When Cs4I3Cl (space group Im-3m) is calculated with DFT-LDA, the bulk modulus B is 18 GPa.
We ran PET-OMAD-S (machine-learned potential) on Heusler ScAu2Al and found that its bulk modulus B is 118 GPa.
We ran PET-OMat-S (machine-learned potential) on TaMo2 (space group P-3m1) and found that its bulk modulus B is 232 GPa.
When rock-salt CsF (space group Fm-3m) is calculated with DFT-LDA, the bulk modulus B is 34 GPa. Measurements on it find a bulk modulus of 25 GPa (295 K, average of room-temperature measurements in Landolt-Börnstein).
When WTiC2 (space group Pmm2) is calculated with r²SCAN, the bulk modulus B is 284 GPa.
When Pd2CuSb (space group P3m1) is calculated with GGA-PBEsol, the bulk modulus B is 126 GPa.
When CuPt-ordered InGaAs2 (space group R3m) is calculated with GGA-PBEsol, the bulk modulus B is 60 GPa.
When InGaN2 (space group R-3m) (-3% biaxial strain parallel to (0001)) is calculated with GGA-PBEsol, the bulk modulus B is 246 GPa.
When KCu2Se2 (space group I4/mmm) is calculated with PET-OMAD-S (machine-learned potential), the bulk modulus B is 38 GPa.
We ran MACE-MPA-0 (machine-learned potential) on Nb2WCN2 (space group P-6m2) and found that its bulk modulus B is 301 GPa.
When NaLiS (space group F-43m) is calculated with PET-OMAD-S (machine-learned potential), the bulk modulus B is 43 GPa.
We ran PET-OMAD-S (machine-learned potential) on Ir2CuAl (space group P4/mmm) and found that its bulk modulus B is 232 GPa.
We ran GGA-PBEsol on Sr2CaNSb (space group P4/mmm) and found that its bulk modulus B is 53 GPa.
We ran GGA-PBEsol on WMo3N4 (space group P-6m2) and found that its bulk modulus B is 384 GPa.
When Al2AsSb (space group P-4m2) (-0.75% biaxial strain in the (001) plane) is calculated with GGA-PBEsol, the bulk modulus B is 64 GPa.
We ran GGA-PBEsol on Heusler LiPd2Ge and found that its bulk modulus B is 142 GPa.
When graphite (C) (space group P63/mmc) (at 2 GPa) is calculated with rev-vdW-DF2, the bulk modulus B is 179 GPa. Measurements on C (graphite, P63/mmc) at ambient pressure find a bulk modulus of 34 GPa (crystalline graphite).
We ran GGA-PBE on rock-salt ZrC (space group Fm-3m) and found that its bulk modulus B is 223 GPa. When it is measured, the bulk modulus is 214.2 GPa (NaCl type (B1), 298 K, sample density 6.118 g/cm3).
When SnSi3 (space group R3m) is calculated with PET-OMAD-S (machine-learned potential), the bulk modulus B is 70 GPa.
When KTiS2 (space group P-3m1) is calculated with WC, the bulk modulus B is 67 GPa.
When WC-type ZrS (space group P-6m2) is calculated with GGA-PBEsol, the bulk modulus B is 154 GPa.
When zinc-blende GaAs (uniaxial strain ε = +1.2% along [110]) is calculated with GGA-PBEsol, the bulk modulus B is 68 GPa. In experiments on unstrained GaAs (F-43m), the bulk modulus is 75.4 GPa (298 K, adiabatic).
We ran PET-OMAD-S (machine-learned potential) on chalcopyrite AgAlS2 (space group I-42d) and found that its bulk modulus B is 71 GPa.
When TiTa2VC4 (space group P4/mmm) is calculated with MACE-MPA-0 (machine-learned potential), the bulk modulus B is 330 GPa.
When B1 NaF is calculated with PET-OMAD-S (machine-learned potential), the bulk modulus B is 46 GPa. As measured, it has a bulk modulus of 48.5 GPa.
We ran GGA-PBEsol on B1 LiCl and found that its bulk modulus B is 35 GPa. When it is measured, the bulk modulus is 29.8 GPa (rocksalt, 293 K).
We ran PET-OMAD-S (machine-learned potential) on hexagonal Ag2O and found that its bulk modulus B is 123 GPa.
We ran GGA-PBEsol on NbFeSb (space group F-43m) and found that its bulk modulus B is 184 GPa.
We ran GGA-PBEsol on ScAl2N3 (space group P3m1) and found that its bulk modulus B is 176 GPa.
When TiAl2B6 (space group R-3m) is calculated with PET-OMAD-S (machine-learned potential), the bulk modulus B is 219 GPa.
When Co4HfZrSi4 (space group Cmmm) is calculated with PET-OMAD-S (machine-learned potential), the bulk modulus B is 185 GPa.
When fcc Al (under an applied pressure of 10 GPa) is calculated with GGA-PBEsol, the bulk modulus B is 125 GPa. In the lab, Al (fcc, Fm-3m) at ambient pressure shows a bulk modulus of 72.2 GPa (298 K).